Calculated properties

Within DFT (r2SCAN), La₃Mg₄Sr in P4/mmm is found to have a volume of 33 Å³/atom.
Cu₂InLi₆ in Immm (using the Cu₂Au₆In cell parameters) was studied in hybrid DFT (HSE06), where its theoretical band gap equals 0.0 eV.
Within PET-OMat-S (machine-learned potential), B₂Mn₅ in C2/c is found to have a formation energy of -0.3 eV/atom.
Ag₄Au₄Ge in I4/mmm was studied in MACE-MPA-0 (machine-learned potential), where its bulk modulus equals 95 GPa.
Within r2SCAN0, C₁₀H₁₀Br₂O₂ in Cc is found to have a theoretical smallest direct gap of 3.667 eV.
GaInPt in P4/nmm was studied in PET-OMat-S (machine-learned potential), where its shear modulus (Hill average) equals 22.97 GPa, its Young's modulus (Hill average) equals 63.42 GPa, its elastic constant C11 equals 130.6 GPa, its elastic constant C12 equals 69.41 GPa, its elastic constant C13 equals 71.81 GPa and its elastic constant C33 equals 110.6 GPa.
Within DFT (PBEsol), TaMo3 in Fm-3m is found to have a formation energy of -0.1 eV/atom.
Co₄MoPt in F-43m was studied in MACE-MPA-0 (machine-learned potential), where its volume equals 12 Å³/atom.
Within PBEsol+DMFT, MoNbReSe₈W in Pmm2 (+1.5% (010) biaxial strain, out-of-plane dimension fixed) is found to have a largest lasting moment of a d shell in the paramagnet of 0.164 μB, a largest instantaneous moment of a d shell of 1.771 μB and a mass enhancement of the quasiparticles of 1.054.
Within r2SCAN+D3(BJ), Au₂LaLi₂ in I4/mmm (biaxial ε_∥ = +0.8%, (001) plane) is found to have a density of states within about 0.2 eV of the Fermi level of 0.455 states/eV per atom.
Within PET-OMAD-S (machine-learned potential), Ge₂LaTa₂ in I4/mmm is found to have a formation energy of -0.5 eV/atom.
Within PET-OMat-S (machine-learned potential), CrSb₂Zr₆ in P-62m is found to have a shear modulus (Hill average) of 46.27 GPa, a Young's modulus (Hill average) of 120.7 GPa, an elastic constant C11 of 160.3 GPa, an elastic constant C12 of 85.04 GPa, an elastic constant C13 of 73.78 GPa and an elastic constant C33 of 141.4 GPa.
Within r2SCAN+rVV10, Se₆Ti₂V in C2/m (using the Mo₂VSe₆ cell parameters) is found to have a theoretical band gap of 0.0 eV.
Within MACE-MPA-0 (machine-learned potential), Co₂Ir₁₂Ni in I4/m (+1.6% (001) biaxial strain, out-of-plane dimension fixed) is found to have an energy relative to the unstrained cell of 17.31 meV/atom and a mean in-plane stress, positive in tension of 11.94 GPa.
Within rev-vdW-DF2, H₈N₂S₂Sn₄ in C2/c is found to have a volume of 17 Å³/atom.
Within DFT (PBEsol), Ag₂Se₂Sr in C2/c is found to have an electron effective mass of 0.16 m_e.
Within r2SCANh, α-Al₄C₄Si is found to have a theoretical band gap of 2.0 eV. As measured, Al4C4Si (P63mc) has a band gap of 2.4 eV (hexagonal, single crystal, UV-Vis-NIR transmittance).
Within r2SCAN+rVV10, S₃SeTe₄Ti₄ in P3m1 is found to have a density of 5.126 g/cm³, a mean distance to the nearest neighbour of 2.631 Å, a lattice constant a of 3.542 Å, a lattice constant c of 26.15 Å and a mean distance from the Ti site to its 6 nearest neighbours of 2.638 Å.
Within hybrid DFT (HSE06), As₃Fe₂P₅Si₈ in P1 (58% unlike-species pairs, P1 ordering) is found to have a theoretical band gap of 1.8 eV.
InSb₂Zn₂ in Fmm2 was studied in hybrid DFT (HSE06), where its theoretical band gap equals 0.0 eV.
Ga4B3As7 in R3m (-2% biaxial strain in the (0001) plane) was studied in DFT (r2SCAN), where its volume equals 18 Å³/atom.
Within PET-OMat-S (machine-learned potential), MnPt₉Sc₂ in I4/mmm (remark: not the ground state) is found to have a formation energy of -0.8 eV/atom.
BIn₃N₂P₂ in P3m1 (at 3 GPa) was studied in DFT (PBEsol), where its volume equals 16 Å³/atom.
MnNi₃Pt₄ in I4/mmm was studied in PET-OMat-S (machine-learned potential), where its shear modulus (Hill average) equals 80.41 GPa, its Young's modulus (Hill average) equals 204.4 GPa, its elastic constant C11 equals 231.3 GPa, its elastic constant C12 equals 108.2 GPa, its elastic constant C13 equals 116.7 GPa and its elastic constant C33 equals 197.4 GPa.